First-principles data

Calculations on Mg4 Na1 P3 (space group R-3m) with r2SCAN meta-GGA yield a total magnetic moment per atom of 0.0 μB per atom. Calculations on Mg2 Si1 (110) (space group Fm-3m) with r²SCAN+rVV10 yield a surface formation energy of 1.0 J/m². With r2SCAN meta-GGA, we obtain for In3 Tm5 (10-10) (space group P63/mcm) a surface formation energy of 1.2 J/m². Calculations on Al1 Pd1 (110) (space group P213) with r2SCAN meta-GGA yield a work function Φ of 4.6 eV. With HISS, we obtain for Ho1 K1 S2 (space group R-3m) (remark: 4f levels left out) a band gap calculated with HISS of 3.72 eV and a calculated smallest vertical gap relative to the band gap Eg, both from HISS of 0.83 eV. With r2SCAN meta-GGA, we obtain for Bi1 Ge2 Sr2 (space group P4/mbm) a ρ of 6.09 g/cm^3, a decomposition energy (negative if stable) of 71 meV atom⁻¹, a cohesive energy of 3.41 eV per atom and a D(EF) of 0.24 per eV per atom. Calculations on the (111) surface of Ag2SnSe3 (space group Cc) with r²SCAN+rVV10 (remark: perhaps lowered by a distortion) yield a surface formation energy of 0.5 J/m². With the RPA on parting layers (on PBEsol's orbitals, with r²SCAN+rVV10's spacing and relaxation), we obtain for O1 Sn1 (space group Pmn21) an exfoliation energy per unit area at the RPA level of 17.5 meV/Å^2. With LDA against the same mixture relaxed again, we obtain for Ca1 Cu1 Ir1 (space group Imma) (compare: mixture) an energy above the competing phase assemblage in the local-density approximation of 2 meV atom⁻¹. With r2SCAN meta-GGA, we obtain for Ag1 Te2 Y1 (space group P-421m) an energy cost of the most favourable interchange of two atoms of different species of 1.00 eV. With r²SCAN+U, we obtain for Mo2 O3 (space group R-3c) a surface oxygen vacancy formation energy of 4.68 eV. With r2SCAN meta-GGA, we obtain for Co1 Li2 O4 Sr1 (space group I-42m) a ρ of 3.97 g/cm^3, a decomposition energy (negative if stable) of 43 meV atom⁻¹ and a cohesive energy of 4.64 eV per atom. With r²SCAN+rVV10, we obtain for Dy2Te5O13 (space group P-1) an E_exf per unit area of 47.54 meV/Å^2. With r2SCAN meta-GGA, we obtain for LaNiZn (space group P-62m) a G-modulus of 24 GPa and a Young's modulus E of 64 GPa. Calculations on ThCr2Ge2C (space group P4/mmm) with r²SCAN+rVV10 yield a cell volume per atom of 15 A^3/atom. Calculations on Ag24 C1 S32 Sb7 (11-1) (space group Cm) with r2SCAN meta-GGA yield a surface formation energy of 0.3 J/m². Calculations on orthorhombic perovskite YInO3 with G0W0@r²SCAN yield a one-shot GW band gap of 4.80 eV. When YInO3 (P63cm) is measured, the band gap is 3.8 eV (powder, diffuse reflectance edge). With r2SCAN meta-GGA, we obtain for Al1 Hf3 O1 (space group Cmcm) an enthalpy of formation of -1.3 eV per atom. Calculations on CdZn3Se4 (space group P-43m) with HSE06 hybrid DFT yield a calculated band gap Eg of 2.2 eV. In the lab, CdZn3Se4 (alloy, F-43m) shows a band gap of 2.46 eV (film, 15 K, photoluminescence). With DFT (PBEsol), we obtain for a dilute Sb impurity in B1 N3 Zr4 (space group Pm-3m) a solution enthalpy ΔH_sol of antimony of 4.25 eV, a dissolution energy of antimony at saturation of 5.65 eV and a change in crystal volume on incorporating a single antimony impurity of 23.6 Å³. With r²SCAN+rVV10, we obtain for Hg1 Se2 Y4 (space group Cmcm) a total magnetic moment per atom of 0.0 μB per atom. With r2SCAN meta-GGA, we obtain for Cu1 Mo3 Nb8 O32 (space group P1) (remark: the magnetic order is undecided) a largest local moment of 0.40 μB, a μ0M of 0.02 T and an energy gain of the FM state over the most stable alternative spin configuration of 0.0 meV per magnetic atom. With r2SCAN meta-GGA, we obtain for the (101) surface of strontianite (SrCO3) (space group Pnma) a surface formation energy of 0.5 J/m². With r2SCAN meta-GGA, we obtain for Al7 Ti3 (space group I41/amd) a compression modulus of 117 GPa.